First-principles data

SnSi2 [I-4m2, tetragonal], -1.5% equibiaxial strain in (001); PET-OMAD-S (machine-learned potential); energy relative to the unstrained cell: 3.515 meV/atom; mean in-plane stress, positive in tension: -1.556 GPa
InGaSe2 [R3m, rhombohedral]; PET-MAD-S 1.6+D3(BJ) (machine-learned potential); volume: 27 Å³/atom
PtNi5 [Pmmm, orthorhombic], -3% strain applied along the [001] axis; PET-OMat-S (machine-learned potential); volume: 12 Å³/atom
Bh CoPt [P-6m2], at 4 GPa; MEAM (force field); volume: 13 Å³/atom [observed: CoPt (P4/mmm) at ambient pressure: volume 13.34 Å³/atom (diffraction)]
CrMoN2 [Cm, monoclinic]; r2SCAN meta-GGA; density of states within about 0.4 eV of the Fermi level: 0.488 states/eV per atom
FeTaTe4 [P2/m, monoclinic]; DFT-LDA; volume: 24 Å³/atom
Ga3Al3N5P [Cm, monoclinic], -1.5% equibiaxial strain in (001); DFT (PBEsol); longest distance from Al to its first shell of neighbours: 1.922 Å; strain normal to the (001) plane: 1.190 %
ScB3O6 [C2, monoclinic]; HSE06 hybrid DFT; calculated smallest direct gap: 6.476 eV
TiMoRe2 [Fm-3m, cubic], (110) biaxial strain, ε_∥ = -3%, ε_⊥ = 0; SCAN; density of states within about 0.2 eV of the Fermi level: 0.300 states/eV per atom; mean Fermi velocity: 4.486 10⁵ m/s; energy relative to the unstrained cell: 66.69 meV/atom; mean in-plane stress, positive in tension: -25.20 GPa
Mg2ZnO3 [P-3m1, trigonal], (0001) biaxial strain, ε_∥ = +2.4%, ε_⊥ = 0; rigid-ion Morse (force field); energy relative to the unstrained cell: 13.30 meV/atom; mean in-plane stress, positive in tension: 8.949 GPa
cubic cesium lead fluoride; DFT (PBE); volume: 24 Å³/atom [observed: volume 21.77 Å³/atom (diffraction)]
GeVCSn [P3m1, trigonal]; DFT (PBEsol) (remark: not the ground state); density: 5.966 g/cm³; mean distance to the nearest neighbour: 2.124 Å; lattice constant a: 3.412 Å; lattice constant c: 7.020 Å; mean distance from the V site to its first shell of neighbours: 1.913 Å
Cd2HgSeTe2 [P3m1, trigonal]; r2SCAN meta-GGA (remark: doubtful: the gap is so narrow that the bands may be crossed or inverted); calculated smallest direct gap: 0.035 eV
Pt8Ge3Si [P-6m2, hexagonal]; LAK (remark: doubtful: it includes the strain energy of another functional's geometry); formation energy: -0.3 eV/atom
HfZrCN [P2/m, monoclinic], initially P2/m, polymorph 1; DFT (PBE); density of states within about 0.2 eV of the Fermi level: 0.252 states/eV per atom
TiSi2GeO8 [P-1, triclinic]; DFT (PBEsol) (remark: doubtful); electron effective mass: 1.96 m_e
WTiO4 [Cmmm, orthorhombic]; DFT (PBEsol); density of states within about 0.2 eV of the Fermi level: 0.619 states/eV per atom
dicalcium ruthenate [Cmce, orthorhombic], +2% equibiaxial strain in (001); DFT (PBEsol) (remark: doubtful); volume: 12 Å³/atom [observed: unstrained Ca2RuO4 (Pbca): volume 12.69 Å³/atom (diffraction)]
Cd2HgZnS4 [P3m1, trigonal], (0001) biaxial strain, ε_∥ = +1.6%, ε_⊥ = 0; TPSS; calculated band gap: 0.8 eV
KLaCrO4 [Cmcm, orthorhombic], Amm2 configuration, 78% heteroatomic pairs; DFT (PBEsol); density of states within about 0.4 eV of the Fermi level: 0.343 states/eV per atom; spin polarisation near the Fermi level: 91.47 %; largest spin moment on one atom: 1.784 μB
MoVS4 [P-3m1], -0.5% uniaxial strain along [1-100]; DFT (PBE); magnetic moment: 0.1 μB/atom
Li4Cl3Br [Cmmm, orthorhombic]; HSE06@PBE; calculated smallest direct gap: 6.565 eV
Zn8S3Se3Te2 [P3m1, trigonal]; PET-OMat-S (machine-learned potential); shear modulus (Hill average): 25.46 GPa; Young's modulus (Hill average): 66.14 GPa; elastic constant C11: 92.13 GPa; elastic constant C12: 40.64 GPa; elastic constant C13: 29.87 GPa; elastic constant C33: 107.9 GPa
CuZr [Pm-3m]; DFT (PBE); density of states within about 0.2 eV of the Fermi level: 1.402 states/eV per atom; mean Fermi velocity: 2.928 10⁵ m/s